Simulation summary

## orthorhombic gallium niobate in P2$_{1}$2$_{1}$2, #18
HSE results
computed band gap: 3.69 eV

## CuBS2 in I-42d
r²SCAN results
K$_{0}$: 123 GPa

## hexagonal YZnGa in P6$_{3}$mc, #186, at 8 GPa
PET-OMAD-S (machine-learned potential) results
remark: without LO-TO splitting
highest Γ-point phonon frequency: 243 cm^-1

## MoP in Pnma
HSE results
remark: without LO-TO splitting
highest Γ-point phonon frequency: 428 cm^-1
experiment: MoP (P-6m2): highest zone-centre phonon 409 cm⁻¹ (single crystal, Raman at room temperature)

## trigonal Cu$_{2}$GaAlO$_{4}$ in P$\bar{3}$m1, #164, at 8 GPa
r²SCAN results
volume change: -4.166 %

## tetragonal HfPtPdCu in I$\bar{4}$m2, #119, under biaxial strain of +2.4% in the (001) plane
rMS-RPBEl results
atomic volume: 15.5 Å³ per atom

## tetragonal Ba$_{2}$Y$_{2}$Li$_{3}$Ag in I4mm, #107
WC results
electronic DOS in a window of about ±0.4 eV centered on the Fermi energy: 1.111 states/eV per atom

## orthorhombic GaAl$_{2}$NAs$_{2}$ in Imm2, #44
r²SCAN results
atomic volume: 18.1 Å³ per atom

## orthorhombic Ga$_{4}$AlP$_{4}$As in Imm2, #44
LDA results
atomic volume: 20.5 Å³ per atom

## tetragonal PdNi$_{8}$ in I4/mmm, #139
PET-OMat-S (machine-learned potential) results
G$_{VRH}$: 85.10 GPa
Hill Young's modulus E$_{H}$: 223.2 GPa
elastic stiffness c11: 330.6 GPa
elastic stiffness c12: 100.3 GPa
elastic stiffness c13: 162.3 GPa
elastic stiffness c33: 265.9 GPa

## tetragonal Y$_{4}$Cu$_{2}$LiAgC$_{2}$ in I4/mmm, #139
PET-OMAD-S (machine-learned potential) results
atomic volume: 18.4 Å³ per atom

## tetragonal hafnium germanate in I4$_{1}$/amd, #141
GGA-PBEsol results
remark: without LO-TO splitting
highest Γ-point phonon frequency: 892 cm^-1